Q: What does PBE give for MnFe3 (space group #221) (+1% biaxial strain parallel to (001)) (remark: doubtful; without LO-TO splitting)?
A: The maximum zone-center phonon frequency (no LO-TO splitting) is 203 cm-1.

Task: estimate the PBEsol result for BaSi2 (space group #191) (remark: without LO-TO splitting).
Answer: maximum zone-center phonon frequency (no LO-TO splitting) 438 cm-1
When BaSi2 (orthorhombic, Pnma) is measured, the highest zone-centre phonon is 486 cm⁻¹ (film, Raman microscopy).

Task: estimate the rVV10 result for TaWSe4 (space group #187) (same cell size and shape as TaWS4) (remark: without LO-TO splitting).
Answer: maximum zone-center phonon frequency (no LO-TO splitting) 296 cm-1

Task: estimate the MACE-MPA-0 (machine-learned potential) result for MoSiC2 (space group #156) (remark: without LO-TO splitting).
Answer: maximum zone-center phonon frequency (no LO-TO splitting) 726 cm-1

Q: What does PBEsol give for MgCd2S2Se (space group P3m1) (-2.4% biaxial strain in the (11-20) plane) (remark: without LO-TO splitting)?
A: The maximum zone-center phonon frequency (no LO-TO splitting) is 355 cm-1.

Task: estimate the PBEsol result for MgZn2PAs (space group #156) (remark: without LO-TO splitting).
Answer: maximum zone-center phonon frequency (no LO-TO splitting) 263 cm-1

Task: estimate the PBEsol result for SnSiO4 (space group P-6m2) (remark: without LO-TO splitting).
Answer: maximum zone-center phonon frequency (no LO-TO splitting) 1179 cm-1

Task: estimate the r2SCAN result for Mg6SeTe5 (space group #65) ((001)-plane biaxial strain: +2.4%, cell clamped out of plane) (remark: without LO-TO splitting).
Answer: maximum zone-center phonon frequency (no LO-TO splitting) 191 cm-1

Q: What does EAM (force field) give for B2 CoAl (space group #221) (under uniaxial strain of +2% in the [111] direction) (remark: without LO-TO splitting)?
A: The maximum zone-center phonon frequency (no LO-TO splitting) is 377 cm-1.

Q: What does MACE-MPA-0 (machine-learned potential) give for HfTa3C2As2 (space group #156) (remark: without LO-TO splitting)?
A: The maximum zone-center phonon frequency (no LO-TO splitting) is 419 cm-1.

Q: What does PET-OMat-S (machine-learned potential) give for ZrWMo2N4 (space group #164) (remark: without LO-TO splitting)?
A: The maximum zone-center phonon frequency (no LO-TO splitting) is 794 cm-1.

Q: What does PBEsol give for rutile SnO2 (space group #136) (remark: without LO-TO splitting)?
A: The maximum zone-center phonon frequency (no LO-TO splitting) is 733 cm-1.
As measured, it has a highest zone-centre phonon of 776 cm⁻¹ (rutile, B2g Raman).

Q: What does EAM (force field) give for Pd3Pt5 (space group #139) (remark: without LO-TO splitting)?
A: The maximum zone-center phonon frequency (no LO-TO splitting) is 210 cm-1.

Q: What does SevenNet-l3i5 (machine-learned potential) give for Pb2AlBiO6 (space group Fm-3m) (remark: without LO-TO splitting)?
A: The maximum zone-center phonon frequency (no LO-TO splitting) is 685 cm-1.

Q: What does SevenNet-l3i5 (machine-learned potential) give for Zn2SnSiO6 (space group #146) (remark: without LO-TO splitting)?
A: The maximum zone-center phonon frequency (no LO-TO splitting) is 671 cm-1.

Task: estimate the PBEsol result for GeO2 (space group #15) (remark: without LO-TO splitting).
Answer: maximum zone-center phonon frequency (no LO-TO splitting) 1041 cm-1
As measured, GeO2 (rutile-type, P42/mnm) has a highest zone-centre phonon of 873 cm⁻¹ (300 K, micro-Raman spectroscopy).